According to MACE-MPA-0 (machine-learned potential), orthorhombic Ba2SnGe (Amm2) (ε_biax = +1.5% in the (001) plane) has a lowest optical phonon frequency at Γ (imaginary shown as negative) of 58.92 cm⁻¹.
At the PET-MAD-S 1.6 (machine-learned potential) level, Mg3Hg2ZnSe6 (P3m1) shows a shear modulus (VRH average) of 17.20 GPa, a polycrystalline Young's modulus (Hill) of 46.14 GPa, an elastic constant C11 of 74.53 GPa, an elastic constant C12 of 36.00 GPa, an elastic constant C13 of 32.26 GPa and an elastic constant C33 of 85.61 GPa.
According to PET-OMAD-S (machine-learned potential), trigonal InGaPAs (P3m1) (ε_biax = +0.8% in the (10-10) plane) has a lowest optical phonon frequency at Γ (imaginary shown as negative) of 32.28 cm⁻¹.
At the r2SCAN level, hexagonal LiSr2CuSb2 (P-6m2) shows an atomic volume of 27.0 Å³ per atom.
According to PET-MAD-S 1.6 (machine-learned potential), NbZrW (Imma) (remark: without LO-TO splitting) has a top zone-centre optical mode of 325 cm⁻¹.
According to PET-OMAD-S (machine-learned potential), YSc4InN6 (P3m1) has a shear modulus (VRH average) of 129.2 GPa, a polycrystalline Young's modulus (Hill) of 316.2 GPa, an elastic constant C11 of 379.5 GPa, an elastic constant C12 of 102.7 GPa, an elastic constant C13 of 93.74 GPa and an elastic constant C33 of 377.6 GPa.
At the HISS+SOC level, tetragonal LaZn3Ga (I4mm) shows an electronic density of states near the Fermi level (within about 0.2 eV) of 0.317 states/eV per atom.
According to optB88-vdW, rhombohedral Pb2TeBr2 (R-3m) has an elastic constant C13 of 16.62 GPa, an elastic constant C33 of 26.07 GPa, an elastic constant C44 of 13.62 GPa and a Poisson's ratio (Voigt–Reuss–Hill average) of 0.286.
According to AM05, rhombohedral BaBi2Al2O7 (R32) has a lowest optical phonon frequency at Γ (imaginary shown as negative) of -26.91 cm⁻¹.
At the PET-MAD-S 1.6 (machine-learned potential) level, Pt2AgAu (P2/m) (remark: without LO-TO splitting) shows a top zone-centre optical mode of 199 cm⁻¹.
According to BEEF-vdW, TaNb2SiC4 (P3m1) has a calculated energy band gap of 0.00 eV.
According to HSEsol, orthorhombic Zr4CN (Cmmm) (ε_biax = -1% in the (010) plane) (remark: without LO-TO splitting) has a top zone-centre optical mode of 633 cm⁻¹.
According to PBEsol, triclinic CsSiS3 (P-1) (remark: without LO-TO splitting) has a top zone-centre optical mode of 549 cm⁻¹.
At the HSE06 level, trigonal SrAl2Si2O8 (P-3) (using the BaAl2Si2O8 cell parameters) shows a calculated energy band gap of 6.44 eV.
According to EAM (force field), tetragonal WMoPt4 (P4/mmm) has an elastic constant C44 of 61.84 GPa, a Poisson's ratio (Voigt–Reuss–Hill average) of 0.409, a longitudinal sound velocity vl (polycrystalline) of 3.634 km s⁻¹, an aggregate shear-wave velocity VS of 1.426 km s⁻¹ and an elastic-constant Debye temperature TD of 192.7 K.
According to HSE06, tetragonal Zr5TaSi4 (P4/m) has an electronic density of states near the Fermi level (within about 0.2 eV) of 0.497 states/eV per atom.
According to LDA, rhombohedral MgCdO2 (R3m) (P = 8 GPa) (remark: doubtful) has a mean high-frequency relative permittivity of 4.611 and a directionally averaged long-wavelength refractive index of 2.147.
At the PBEsol level, cubic Cs2AuCl (Fm-3m) shows an average electron effective mass of 0.40 m₀.
According to PBEsol+DMFT, cubic TiPtCuIn (F-43m) has a maximum long-time d-shell magnetic moment in the paramagnetic phase of 0.146 μB, a max. d-shell μ_inst of 1.622 μB and a quasiparticle mass enhancement factor m*/mb of 1.141.
According to PBEsol, ZnGeSe3 (R-3) has an atomic volume of 22.2 Å³ per atom.
Experimentally, Au3Cu (Pm-3m) has a band gap of 0 eV (ordered L1_2, metallic, no gap). At the MS1 level, Au3Cu (Pm-3m) shows a calculated energy band gap of 0.00 eV.
According to PBEsol, trigonal SrZnS2O8 (P-3m1) has an atomic volume of 13.2 Å³ per atom.
According to LDA, cubic Ba2AlTaO6 (Fm-3m) (P = 4 GPa) has a static dielectric constant ε0 of 20.1.
Experimentally, unstrained MgTiO3 (R-3) has a volume of 10.25 Å³/atom (diffraction). At the PBEsol level, geikielite (MgTiO3) (R-3) (-3% [0001] uniaxial strain) shows an atomic volume of 10.0 Å³ per atom.
According to r²SCAN+D3(BJ), Sc2Cl2I3Br (P1) has a calculated energy band gap of 2.49 eV.
According to r2SCAN, rhombohedral BaCaF2 (R-3m) (+1.6% [11-20] uniaxial strain, lateral dimensions fixed) has an E_strain of 1.365 meV atom⁻¹ and a stress along the uniaxial loading direction (positive for tension) of 1.017 GPa.
At the vdW-DF3-opt1 level, monoclinic Zn2SiGeN4 (Pc) (remark: doubtful: it includes the strain energy of another functional's geometry) shows a ΔHf of -0.65 eV per atom.
According to PBEsol, monoclinic Ga2Al2NSb3 (Cm) has an electronic density of states near the Fermi level (within about 0.2 eV) of 0.149 states/eV per atom.
Experimentally, InGaZnO4 (R-3m) has a band gap of 3.27 eV (powder, optical gap). At the r²SCAN+D4 level, rhombohedral InGaZnO4 (R3m) shows a calculated Eg (direct) of 1.796 eV.
According to r2SCAN, hexagonal MnAu5 (P-62m) (+2.25% shear, axes [0001] and [1-100]) has a lowest optical phonon frequency at Γ (imaginary shown as negative) of 48.41 cm⁻¹.
At the PBEsol level, monoclinic Sc4Se3STe2 (C2) shows an atomic volume of 25.4 Å³ per atom.
At the PBEsol level, orthorhombic La2Ni8SiGe (Immm) shows a lowest optical phonon frequency at Γ (imaginary shown as negative) of 73.28 cm⁻¹.